| formula | space group | system | experiment | theory | remark | intrinsic resistivity at 300 K [μΩ·cm] |
|---|---|---|---|---|---|---|
| cubic lanthanum dihydride | - | (001) in-plane biaxial strain of -1% | unstrained LaH2 (Fm-3m): resistivity 30 μΩ cm (295 K) | r²SCAN | - | 21.1 |
| B2 MgAu | - | - | - | GGA-PBEsol | - | 5.7 |
| HfNbC2 | No. 129 | superlattice with 2/2 periodicity | - | GGA-PBEsol | doubtful: the k-mesh, or the interpolation on it, may be too coarse | 34.4 |
| VWCN | P3m1 | - | - | GGA-PBEsol | doubtful | 22.8 |
| 4H-gold | No. 194 | - | Au (fcc, Fm-3m): resistivity 2.35 μΩ cm (293 K) | GGA-PBEsol | - | 2.7 |
| AlB2-type yttrium diboride | No. 191 | at 12 GPa | YB2 (P6/mmm) at ambient pressure: resistivity 39 μΩ cm (300 K) | r²SCAN | - | 12.5 |
| yuanjiangite (AuSn) | - | (11-20) in-plane biaxial strain of +3%, no out-of-plane cell relaxation | unstrained AuSn (P63/mmc): resistivity 11.1 μΩ cm (298 K) | GGA-PBEsol | - | 12.6 |
| bcc barium | - | at 3 GPa | Ba (bcc, Im-3m) at ambient pressure: resistivity 34 μΩ cm (300 K) | GGA-PBEsol | - | 37.2 |
| Nb3VN4 | No. 187 | - | - | GGA-PBEsol | - | 21.1 |
| IrO2 | P42/mnm | +1.2% biaxial strain in the (001) plane | unstrained IrO2 (P42/mnm): resistivity 30 μΩ cm (295 K) | GGA-PBEsol | - | 8.7 |
| VNbCB | No. 160 | lattice parameters set to VNbCN values | - | GGA-PBEsol | - | 26.6 |
| MAX-phase Ti2AlN | - | (0001) in-plane biaxial strain of -2% | unstrained Ti2AlN (P63/mmc): resistivity 25 μΩ cm (ceramic) | GGA-PBEsol | doubtful | 16.4 |